Computed values

Within PBEsol, ordered In0.5Sc0.5N (#115) is found to have an electron effective mass of 0.27 m_e.
Rb4IF3 (Pm-3m) was studied in WC, where its electron effective mass equals 0.47 m_e.
Within PBE, rhombohedral BaTiO3 (uniaxial strain ε = +1.5% along [0001]) is found to have an electron effective mass of 1.06 m_e. In the lab, unstrained BaTiO3 (phase not stated) shows an electron mass of 10 m_e (smallest effective mass, slightly oxygen-deficient).
zinc-blende AlP (F-43m) (+1.5% biaxial strain in the (001) plane) was studied in PBEsol (remark: doubtful: the result may have an error that comes from the set-up or the analysis), where its electron effective mass equals 0.34 m_e.
Within PBEsol+U, Rb3TaO8 (#121) is found to have an electron effective mass of 1.33 m_e.
Within PBE, wurtzite BP (P63mc) is found to have an electron effective mass of 0.35 m_e. Measurements on BP (zincblende, F-43m) find an electron mass of 0.67 m_e (300 K).
Within PBE, w-BN (P63mc) (at 7.5 GPa) is found to have an electron effective mass of 0.41 m_e.
BaCu2Se2 (#139) was studied in PBE, where its electron effective mass equals 0.21 m_e.
Li3As (Fm-3m) (on the lattice of Li3Sb) was studied in rSCAN, where its electron effective mass equals 0.37 m_e.
NaInO2 (#166) was studied in PBEsol, where its electron effective mass equals 0.27 m_e.
Within PBEsol, SiSe2 (P3221) is found to have an electron effective mass of 0.42 m_e.
SrCP2 (#166) was studied in PBEsol, where its electron effective mass equals 0.23 m_e.
Within PBE+D3, InAl2P2As (#119) (remark: doubtful) is found to have an electron effective mass of 0.33 m_e.
Within PBE, SrMoS4 (I41/a) is found to have an electron effective mass of 0.85 m_e.
Within TASK, antifluorite Na2Se (Fm-3m) (at 1 GPa) is found to have an electron effective mass of 0.33 m_e.
Within LDA, K2Te (Fm-3m) is found to have an electron effective mass of 0.28 m_e.
corundum-type Ga2O3 was studied in r2SCAN, where its electron effective mass equals 0.25 m_e. When Ga2O3 (alpha (corundum, rhombohedral), R-3c) is measured, the electron mass is 0.316 m_e (film, along c, infrared ellipsometry).
Within WC, K2Li2TeS (#74) is found to have an electron effective mass of 0.28 m_e.
Within r2SCAN+rVV10, RbInTe2 (#140) is found to have an electron effective mass of 0.29 m_e.
Within LDA (VWN), 2H-SnS2 (#164) ((0001) in-plane biaxial strain of -0.5%) is found to have an electron effective mass of 0.36 m_e.
Within PBEsol, AgNO3 (R-3c) (on the lattice of NaNO3) (remark: doubtful) is found to have an electron effective mass of 2.32 m_e.
Within PBE, CaAl2Si2-type BaMg2As2 (P-3m1) is found to have an electron effective mass of 0.37 m_e.
zinc-blende InP was studied in LDA, where its electron effective mass equals 0.03 m_e. When InP (F-43m) is measured, the electron mass is 0.077 m_e (at Γ).
Within LDA, AlBN2 (P-4m2) is found to have an electron effective mass of 0.43 m_e.